Computed values

NaCaPbInSe4 in Imma by r²SCAN -> formation energy -1.2 eV per atom
CsZnF₃ in P6₃/mmc by r²SCAN -> formation energy -2.8 eV per atom
PtGa in P6/mmm by r²SCAN -> formation energy -0.6 eV per atom [experiment: PtGa (P213): formation enthalpy -0.594 eV per atom (give or take 0.024, by direct synthesis calorimetry)]
MnV5O12 in Amm2 by r2SCANh -> formation energy -2.6 eV per atom
Be₂GeO₄ in Pnma by r²SCAN -> formation energy -2.4 eV per atom
ScAsS in P4/nmm by r²SCAN -> formation energy -1.4 eV per atom
SrMg₃Ag₂ in P6/mmm by r²SCAN -> formation energy -0.2 eV per atom
Tc₃N in P6₃/mmc by r²SCAN -> formation energy -0.1 eV per atom
K₂AgAuS₂ in C2/m by r2SCANh -> formation energy -0.8 eV per atom
SnNb₃O₈ in Pmmm by r²SCAN -> formation energy -2.5 eV per atom
ZnBe₇O₈ in C2 by r²SCAN -> formation energy -2.8 eV per atom
LiSr₆Al₆SbO₁₈ in R3̄ by r²SCAN -> formation energy -3.0 eV per atom
thortveitite (Sc₂Si₂O₇) in C2/m by HSE -> formation energy -3.3 eV per atom
NH₄AlGeO₄ in Pna2₁ by r²SCAN -> formation energy -1.5 eV per atom
double perovskite Ba₂ScTaO₆ by r²SCAN -> formation energy -3.5 eV per atom
Bi₂ThO₄F₂ in C2/c by r²SCAN -> formation energy -2.7 eV per atom